C6 Ge1 Si3 [Cm], -0.75% biaxial strain in the (100) plane by PBEsol -> atomic volume 9.9 Å3/atom
InGa3P2As2 [P3m1], at 4 GPa by GFN1-xTB (tight binding) -> atomic volume 22.4 Å3/atom
Ag1 Cu2 In1 [Ama2] by r²SCAN -> atomic volume 15.4 Å3/atom
stannic selenide [I4/mcm] by LDA -> atomic volume 24.7 Å3/atom [expt.: SnSe2 (P-3m1): volume 25.64 Å³/atom (diffraction)]
zinc-blende boron nitride, +1% uniaxial strain along [001] by PET-MAD-S 1.6 (machine-learned potential) -> atomic volume 5.9 Å3/atom [expt.: unstrained BN (F-43m): volume 5.91 Å³/atom (diffraction)]
rhombohedral lanthanum aluminium oxide, +1.6% uniaxial strain along [0001] by MS1 -> atomic volume 11.1 Å3/atom [expt.: unstrained LaAlO3 (R-3c): volume 10.85 Å³/atom (diffraction)]
Nb1 O4 W1 [P2/m] by r2SCAN+rVV10 -> atomic volume 11.9 Å3/atom
3R-WSe2 [R3m], +1% biaxial strain in the (0001) plane by GFN1-xTB (tight binding) (remark: doubtful: it relaxed to a cell whose proportions differ from the given one's by over 8%) -> atomic volume 19.0 Å3/atom [expt.: unstrained WSe2 (P63/mmc): volume 20.26 Å³/atom (diffraction)]
In1 Lu1 O8 V2 [I-4] by AM05+U -> atomic volume 11.2 Å3/atom
Cd1 Pb6 S1 Te6 [R3m] by r²SCAN -> atomic volume 32.6 Å3/atom
Al2 Au1 Ti1 [P4/mmm] by vdW-DF-cx -> atomic volume 15.6 Å3/atom
Mg2 P2 Sr1 [P-3m1] by PBEsol -> atomic volume 22.7 Å3/atom